Computed values

Compound	Symmetry	Case	Functional	Remark	Result	expt.
Ga4AlN2As3	R3m	+0.5% biaxial strain in the (0001) plane	rMS-RPBEl	-	calculated band gap 0.00 eV	-
MgS	P42/mnm	-	PBEsol	-	calculated smallest direct gap 3.280 eV	-
Nb2IrPt5	I4/mmm	-2% uniaxial strain along [100]	r2SCAN	-	lattice constant c 8.090 Å; density 18.23 g/cm³; mean distance to the nearest neighbour 2.728 Å; shortest distance from Ir to its first shell of neighbours 2.728 Å; longest distance from Ir to its first shell of neighbours 2.811 Å; mean transverse strain 0.626 %	-
ordered InP0.8Sb0.2	Imm2	-	r2SCAN	-	formation energy -0.32 eV/atom	-
K2HOCl	P21/m	-1% uniaxial strain along [001]	r2SCAN	-	lattice constant a 6.397 Å; lattice constant b 4.223 Å; lattice constant c 8.081 Å; density 2.081 g/cm³; mean distance to the nearest neighbour 2.025 Å; shortest distance from Cl to its first shell of neighbours 2.919 Å	-
VSi	P213	-	HSE12s	-	volume 12.8 Å³/atom	-
Pt2AgIn	P4/mmm	-	PBEsol	-	lowest optical phonon at the zone centre (negative if imaginary) 94.06 cm⁻¹	-
Sn6SiO8	F-43m	-	SevenNet-0+D3(BJ) (machine-learned potential)	-	volume 17.8 Å³/atom	Sn6SiO8 (P63mc): volume 18.77 Å³/atom (diffraction)
BeSe	P4/nmm	-1% uniaxial strain along [100]	LDA	-	volume 17.5 Å³/atom	-
ordered Cs0.25Rb0.25K0.5I	P2/m	-	PBEsol	-	volume 47.4 Å³/atom	-
Sc2CuAl3	Cm	-	r2SCAN	-	density 3.683 g/cm³; mean distance to the nearest neighbour 2.632 Å; lattice constant a 9.870 Å; lattice constant b 4.367 Å; lattice constant c 6.417 Å; β of the conventional cell 130.2 °	-
AgAl4	C2/m	on the lattice of AgZn4	PBEsol	-	electron-phonon coupling constant λ 0.319; electrons' mean free path at 300 K 18.86 nm	-
LiNbO2	P63/mmc	+2% biaxial strain in the (10-10) plane	LDA	-	static dielectric constant 16.3	-
InGaAlN3	P3m1	-3% biaxial strain in the (11-20) plane, other dimensions held	PET-OMat-S (machine-learned potential)	-	energy relative to the unstrained cell 29.50 meV/atom; mean in-plane stress, positive in tension -13.08 GPa	-
AgCr2BiF8	I422	-	LDA	-	largest spin moment on one atom 3.403 μB	-
SnCSi	Imm2	-	r2SCAN	without LO-TO splitting	highest zone-center phonon 614 cm-1	-
Ba2CN2BrI	Cm	at 1.5 GPa	r2SCAN	-	volume 27.4 Å³/atom	-
LiYPdGe	F-43m	-	HSE12s	-	calculated smallest direct gap 0.978 eV	-
Ba2LuTaO6	Fm-3m	-	DD-r2SCANH	doubtful: the cell's symmetry or starting geometry may have kept it from a lower structure	calculated smallest direct gap 6.016 eV	-
alpha-TiAu	-	-	vdW-DF3-opt2	-	lowest optical phonon at the zone centre (negative if imaginary) 100.2 cm⁻¹	-
In3AlP3As	Amm2	-	r2SCAN	without LO-TO splitting	highest zone-center phonon 398 cm-1	-
Zn4Pt2GaSi	P-6m2	-	r2SCAN+rVV10+SOC	-	calculated band gap 0.00 eV	-
Y2Sc2AlN5	R3m	-	r2SCAN	-	electron effective mass 0.27 m_e	-
Ba2Rh	P-3m1	-	r2SCAN	-	density of states within about 0.2 eV of the Fermi level 0.678 states/eV per atom; mean Fermi velocity 4.394 10⁵ m/s; Drude plasma energy (mean over directions) 2.897 eV; Drude plasma energy (in the basal plane) 2.815 eV; Drude plasma energy (along c) 3.054 eV; resistivity times mean free path, ρλ (mean over directions) 26.34 10⁻¹⁶ Ω m²	-